Calculated properties

CuAg (No. 221)
functional: DFT-PBEsol
density of states within about 0.2 eV of the Fermi level: 0.305 states/eV per atom
elastic constant C11: 134.8 GPa
elastic constant C12: 137.6 GPa
elastic constant C44: 81.64 GPa

GaIn3As3Sb (No. 6), uniaxially strained by +1.5% along [001], zero transverse strain
functional: DFT-PBEsol
remark: without LO-TO splitting
top optical phonon: 220 cm⁻¹

MgSiO3 (magnesium metasilicate) (No. 12), biaxially strained by +0.8% in the (001) plane
functional: PET-OMAD-S+D3(BJ) (machine-learned potential)
energy relative to the unstrained cell: 1.266 meV/atom
mean in-plane stress, positive in tension: 2.524 GPa

SrCO3 (strontium carbonate) (No. 160), [1-100] axis strained uniaxially by +1%
functional: r2SCAN+D3(BJ)-ATM
lowest optical phonon at the zone centre (negative if imaginary): 149.2 cm⁻¹
mean electronic relative permittivity: 2.735
long-wavelength refractive index (mean over directions): 1.654
lab value: unstrained SrCO3 (Pnma): refractive index = 1.61 (at 589 nm)

CV2 (No. 164)
functional: DFT (LDA)
volume: 10.4 Å³ per atom
lab value: CV2 (Pbcn): volume = 10.99 Å³/atom (diffraction)

PbK2STe (No. 11), [100]–[010] shear strain: +1.2%
functional: DFT-PBEsol
lowest optical phonon at the zone centre (negative if imaginary): 35.32 cm⁻¹
mean electronic relative permittivity: 5.661
long-wavelength refractive index (mean over directions): 2.379

InBaGe (No. 12)
functional: optB86b-vdW
density of states within about 0.2 eV of the Fermi level: 0.177 states/eV per atom

Zr3SrBa2O9 (No. 194)
functional: MACE-MPA-0 (machine-learned potential)
energy of formation: -3.31 eV per atom

SnRbH (No. 40)
functional: DFT-HSE06
remark: without LO-TO splitting
top optical phonon: 1558 cm⁻¹

VS2 (vanadium disulfide) (No. 166), lattice fixed to that of NbS2
functional: r2SCAN+rVV10
net moment: 0.33 μB per atom

KPbF3 (Pmmn)
functional: DFT (LDA)
computed band gap: 4.00 eV

NaBiZr2O6 (R3)
functional: MGGAC
computed smallest direct gap: 3.964 eV

In3Hg2CdSb3Te3 (No. 8)
functional: DFT-PBEsol
shear modulus (Hill average): 17.21 GPa
Young's modulus (Hill average): 45.37 GPa
Poisson's ratio (Hill average): 0.318
longitudinal speed of sound in a polycrystal: 3.167 km/s
transverse speed of sound in a polycrystal: 1.636 km/s
elastic Debye temperature: 167.4 K

AuLu2O2 (No. 139)
functional: MACE-MPA-0 (machine-learned potential)
remark: doubtful: it relaxed to a cell whose proportions differ from the given one's by over 8%
shear modulus (Hill average): 23.47 GPa
Young's modulus (Hill average): 63.25 GPa
elastic constant C11: 133.3 GPa
elastic constant C12: 54.67 GPa
elastic constant C13: 40.77 GPa
elastic constant C33: 95.31 GPa

Sb2S2Te (No. 166)
functional: optB86b-vdW
remark: doubtful
hole mass (harmonic mean over directions): 0.477 m_e

Zn2Be3O5 (No. 160)
functional: DFT-HSE06
computed smallest direct gap: 3.238 eV
lab value: Be0.6Zn0.4O (alloy, wurtzite, P63mc): band gap = 5.01 eV

Ru3Mo (No. 194), lattice fixed to that of MoCo3
functional: MACE-MPA-0 (machine-learned potential)
lowest optical phonon at the zone centre (negative if imaginary): 164.6 cm⁻¹

CaFe2Si2 (I4/mmm), -1% uniaxial strain along [100]
functional: PBEsol+SOC
net moment: 0.57 μB per atom

Ge6SSeTe4 (No. 156), biaxially strained by -3% in the (0001) plane
functional: rVV10
lowest optical phonon at the zone centre (negative if imaginary): 28.84 cm⁻¹

ScGaK2O4 (No. 10)
functional: MACE-MPA-0 (machine-learned potential)
volume: 13.4 Å³ per atom

Hf2Ti2O (P-3m1), on the lattice of Hf2Zr2O
functional: TPSS
density of states within about 0.2 eV of the Fermi level: 0.965 states/eV per atom

BaLaIr2Ge2 (P4mm)
functional: PET-OMAD-S (machine-learned potential)
remark: without LO-TO splitting
top optical phonon: 226 cm⁻¹

MnCu2Ga (P4/mmm)
functional: DFT-HSE06
remark: not the ground state; doubtful: it relaxed to a cell whose proportions differ from the given one's by over 8%
volume: 13.9 Å³ per atom

Sr2CuO3 (distrontium cuprate) (No. 71), biaxially strained by -2% in the (010) plane
functional: PET-OMAD-S (machine-learned potential)
energy relative to the unstrained cell: 7.372 meV/atom
mean in-plane stress, positive in tension: -4.344 GPa